| Compound | Space group | System | experiment | Theory | Remark | Result |
|---|---|---|---|---|---|---|
| TlPVO4 | C2/c | - | - | PBE+U | - | volume 16 Å³ per atom |
| MgTiPd4 | Cmmm | - | - | r²SCAN+SOC | - | computed band gap 0.0 eV |
| SnGeSe2 | P4/mmm | - | - | TPSSh | doubtful: it includes the strain energy of another functional's geometry | energy relative to the R-3m order 11.27 meV/atom |
| CaNbB4 | P6/mmm | - | - | PET-OMat-S (machine-learned potential) | without LO-TO splitting | highest zone-center phonon 750 cm⁻¹ |
| KAgHgS2 | C2/m | -1.5% biaxial strain in the (010) plane | - | hybrid DFT (HSE06) | - | computed band gap 1.2 eV |
| Ni5Au | P4/mmm | - | - | MS0 | - | volume 12 Å³ per atom |
| Ba3ZnAlSn2 | Imm2 | - | - | DFT (PBEsol) | - | density of states within about 0.2 eV of the Fermi level 0.647 states/eV per atom; shear modulus (Hill average) 16.80 GPa; Young's modulus (Hill average) 42.90 GPa; Poisson's ratio (Hill average) 0.277; longitudinal speed of sound in a polycrystal 3.247 km/s; transverse speed of sound in a polycrystal 1.804 km/s |
| Sc3Au2Zn2Sn2 | Cm | - | - | SevenNet-0 (machine-learned potential) | - | shear modulus (Hill average) 17.50 GPa; Young's modulus (Hill average) 48.82 GPa; Poisson's ratio (Hill average) 0.395; longitudinal speed of sound in a polycrystal 3.489 km/s; transverse speed of sound in a polycrystal 1.454 km/s; elastic Debye temperature 180.4 K |
| C12Cl8N4S2 | C2/m | at 3 GPa | - | HSE06+D3 | - | lattice constant a 9.665 Å; lattice constant b 6.268 Å; lattice constant c 12.80 Å; density 2.347 g/cm³; mean distance to the nearest neighbour 1.481 Å; shortest distance from N to its first shell of neighbours 1.297 Å |
| NaRuO3 | R-3c | - | - | hybrid DFT (HSE06) | not the ground state; doubtful | magnetic moment 0.6 μB per atom |
| BaIrPtO6 | P312 | - | - | MACE-MPA-0 (machine-learned potential) | without LO-TO splitting | highest zone-center phonon 599 cm⁻¹ |
| InI | Fm-3m | - | - | hybrid DFT (HSE06) | - | computed band gap 1.8 eV |
| MnCoNi14 | Amm2 | -1.2% uniaxial strain along [010] | - | DFT (PBEsol) | - | magnetic moment 0.8 μB per atom |
| In3TeS2 | P-3m1 | - | - | rev-vdW-DF2 | - | volume 26 Å³ per atom |
| BaAlBO3F2 | P6_3/m | at 4 GPa | BaAlBO3F2 (P-62c) at ambient pressure: optical gap 7.52 eV (UV absorption edge) | DFT (PBEsol) | - | computed smallest direct gap 6.854 eV |
| Nb3Sb2 | R-3m | at 1 GPa | - | r²SCAN+D3(BJ)-ATM | - | density of states within about 0.2 eV of the Fermi level 0.653 states/eV per atom |
| KLiSn4Cl10 | I422 | at 1.5 GPa | - | DFT (PBEsol) | - | electron effective mass 0.54 electron masses |
| YNi2Ga | P6_3/mmc | - | - | BEEF-vdW | - | formation energy -0.6 eV per atom |
| ZrTa5B6 | C2/m | -1% biaxial strain in the (001) plane | - | DFT (PBEsol) | - | volume 12 Å³ per atom |
| NbPt5Zn2 | I4/mmm | -3% biaxial strain in the (001) plane, other dimensions held | - | MACE-MPA-0 (machine-learned potential) | - | energy relative to the unstrained cell 45.95 meV/atom; mean in-plane stress, positive in tension -17.72 GPa |
| monoclinic Ba2BiTaO6 | - | - | - | DFT (r2SCAN) | - | electron effective mass 0.50 electron masses |
| RuIrNi2Al4 | Pmm2 | - | - | DFT (r2SCAN) | - | lattice constant a 2.982 Å; lattice constant b 4.112 Å; lattice constant c 8.222 Å; density 8.540 g/cm³; mean distance to the nearest neighbour 2.504 Å; shortest distance from Ir to its first shell of neighbours 2.537 Å |
| CHF3 | P6_3 | at 3 GPa | - | PET-OMat-S+D3(BJ) (machine-learned potential) | - | volume 10 Å³ per atom |
| Ge2H2Cl4 | P2_1/c | - | - | hybrid DFT (HSE06) | doubtful | hole mass (harmonic mean over directions) 2.570 m_e |
| CsYHgSe3 | Cmcm | +1.5% uniaxial strain along [010] | - | hybrid DFT (HSE06) | - | longest distance from Cs to its first shell of neighbours 4.264 Å; mean transverse strain -0.189 % |
| InAlO3 | R3c | - | - | DFT (PBEsol) | without LO-TO splitting | highest zone-center phonon 675 cm⁻¹ |
| Mg2Hf7O16 | R-3 | - | - | DFT (PBEsol) | - | electron effective mass 0.72 electron masses |
| In5AlAs4Sb2 | Pmm2 | - | - | DFT-LDA | doubtful: it includes the strain energy of another functional's geometry | formation energy -0.2 eV per atom |
| Hf3Si3N8 | R3 | +4.5% biaxial strain in the (0001) plane | - | MS2 | doubtful | hole mass (harmonic mean over directions) 2.260 m_e |
| FeAg8 | I4/mmm | - | - | EAM (force field) | - | shear modulus (Hill average) 37.26 GPa; Young's modulus (Hill average) 101.0 GPa; elastic constant C11 175.4 GPa; elastic constant C12 68.84 GPa; elastic constant C13 102.1 GPa; elastic constant C33 145.4 GPa |
| TaCr2 | Fd-3m | - | formation enthalpy -27 kJ/mol (at 298 K, from earlier thermochemical measurements) | RPA@r²SCAN | - | formation energy -0.1 eV per atom |
| Fe2Pd3Pt2Ni | Amm2 | -3% uniaxial strain along [010] | - | DFT (r2SCAN) | - | magnetic moment 1.0 μB per atom |